PBEsol, at 300 K with vibrations, on the crystal relaxed again in that run on B1 titanium carbide finished: V/N = 10.0 Å³/atom [lab value: volume = 10.13 Å³/atom (diffraction)]
r²SCAN+U run on chromium(II) fluoride (CrF2) [P21/c, #14] finished: lattice parameter along the a axis = 3.570 Å, unit-cell edge length b = 4.679 Å, cell length c = 5.533 Å, crystallographic angle β = 122.04 degrees [lab value: a = 3.513, b = 4.713, c = 5.565 Å (293 K, powder XRD, on the paper's own axes)]